First-principles data

According to PBEsol+SOC, CaAsH in P2_1/m, monoclinic (at the lattice parameters of SrAsH) (remark: without LO-TO splitting) has a top zone-centre optical mode of 1872 1/cm.
At the MACE-MPA-0 (machine-learned potential) level, Cs3Au2Br in P4/mmm (remark: without LO-TO splitting) shows a top zone-centre optical mode of 73 1/cm.
According to rVV10, Ta4Zr4Se3S in I4mm, tetragonal (at the lattice parameters of Ti4Ta4Se3S) (remark: without LO-TO splitting) has a top zone-centre optical mode of 378 1/cm.
According to DFT (r2SCAN), AuLu3O6 in P-1, triclinic (at the lattice parameters of Lu3CuO6) (remark: without LO-TO splitting) has a top zone-centre optical mode of 706 1/cm.
At the r2SCAN+D3(BJ) level, Te in P3_221, trigonal (remark: without LO-TO splitting) shows a top zone-centre optical mode of 181 1/cm. Measurements on Te (crystalline tellurium, P3121) find a highest zone-centre phonon of 142 cm⁻¹ (Raman scattering).
At the hybrid DFT (HSE06) level, Al9CuTi2 in P-3m1, trigonal (remark: without LO-TO splitting) shows a top zone-centre optical mode of 381 1/cm.
At the DFT (r2SCAN) level, ZrBiCuS4 in Imma, orthorhombic (under 0.5 GPa) (remark: without LO-TO splitting) shows a top zone-centre optical mode of 340 1/cm.
According to DFT (PBEsol), ZrAu4Zn3 in P4/mmm (remark: without LO-TO splitting) has a top zone-centre optical mode of 184 1/cm.
At the DFT (PBEsol) level, scheelite-type WBaO4 (C2/c symmetry prior to optimization) (remark: without LO-TO splitting) shows a top zone-centre optical mode of 917 1/cm. Experiment gives it a highest zone-centre phonon of 924 cm⁻¹ (scheelite, tetragonal, powder, Raman).
At the hybrid DFT (HSE06) level, SnSr6GeNF in F-43m, cubic (remark: without LO-TO splitting) shows a top zone-centre optical mode of 392 1/cm.
According to DFT (PBEsol), SnSc2Sb in R-3m, rhombohedral (remark: without LO-TO splitting) has a top zone-centre optical mode of 249 1/cm.
At the DFT (PBEsol) level, SnAg2MgSSe3 in Cm, monoclinic (remark: without LO-TO splitting) shows a top zone-centre optical mode of 315 1/cm.
At the DFT (r2SCAN) level, TaCs3S2Se2 in Fmm2, orthorhombic ((001) in-plane biaxial strain of -1%) (remark: without LO-TO splitting) shows a top zone-centre optical mode of 432 1/cm.
At the PET-OMat-S (machine-learned potential) level, Ga3CuNi2 in P-3m1, trigonal (remark: without LO-TO splitting) shows a top zone-centre optical mode of 214 1/cm.
According to DFT (r2SCAN), TiCs2Se3 in Cmcm, orthorhombic ((010) in-plane biaxial strain of +2%) (remark: without LO-TO splitting) has a top zone-centre optical mode of 356 1/cm.
At the DFT (r2SCAN) level, Cu4TeSe5 in I4/m (remark: without LO-TO splitting) shows a top zone-centre optical mode of 194 1/cm.
At the r2SCAN+D3(BJ) level, CH5NO2 in Pc, monoclinic (under 1 GPa) (remark: without LO-TO splitting) shows a top zone-centre optical mode of 3269 1/cm.
At the DFT (PBEsol) level, rock-salt MgSe in Fm-3m, cubic (+1.8% shear deformation between [110] and [001]) (remark: without LO-TO splitting) shows a top zone-centre optical mode of 191 1/cm.
According to DFT (r2SCAN), WB4 in P6_3/mmc, hexagonal (remark: without LO-TO splitting) has a top zone-centre optical mode of 961 1/cm.
At the PET-OMAD-S (machine-learned potential) level, Ga2Ag2LaSr in P-3m1, trigonal (remark: without LO-TO splitting) shows a top zone-centre optical mode of 161 1/cm.
According to DFT (r2SCAN), CdMgSe2 in P-4m2, tetragonal (remark: without LO-TO splitting) has a top zone-centre optical mode of 284 1/cm.
According to rev-vdW-DF2, TaAg3SSe3 in R3m, rhombohedral (remark: without LO-TO splitting) has a top zone-centre optical mode of 368 1/cm.
At the DFT (PBEsol) level, In2ScYN4 in P4mm, tetragonal (remark: without LO-TO splitting) shows a top zone-centre optical mode of 608 1/cm.
At the r2SCAN+D3(BJ) level, MoW3S4O4 in Pm, monoclinic (-2% [100] uniaxial strain) (remark: without LO-TO splitting) shows a top zone-centre optical mode of 655 1/cm.
At the DFT (PBEsol) level, Zr3As2O3 in Cmcm (remark: without LO-TO splitting) shows a top zone-centre optical mode of 599 1/cm.
According to DFT (PBEsol), AlInGe2 in P4/mmm, tetragonal (remark: without LO-TO splitting) has a top zone-centre optical mode of 202 1/cm.
According to DFT (PBEsol), CdHg3Se4 in R3m, rhombohedral (at the lattice parameters of Hg3ZnSe4) (remark: without LO-TO splitting) has a top zone-centre optical mode of 199 1/cm.
At the DFT (PBEsol) level, Na7SbO6 in R3, rhombohedral (remark: without LO-TO splitting) shows a top zone-centre optical mode of 573 1/cm.
According to optPBE-vdW, Pt2Se3Te in P3m1, trigonal (under 2 GPa) (remark: without LO-TO splitting) has a top zone-centre optical mode of 205 1/cm.
According to DFT-LDA, PbRu in Pm-3m, cubic (at the lattice parameters of RuSn) (remark: without LO-TO splitting) has a top zone-centre optical mode of 181 1/cm.
According to optPBE-vdW, antiperovskite SnCa3O in Pm-3m, cubic ((110) plane strained biaxially by +2.25%, remaining dimensions unchanged) (remark: without LO-TO splitting) has a top zone-centre optical mode of 275 1/cm.
According to DFT (PBEsol), HfAsP in P4/nmm, tetragonal (remark: without LO-TO splitting) has a top zone-centre optical mode of 331 1/cm.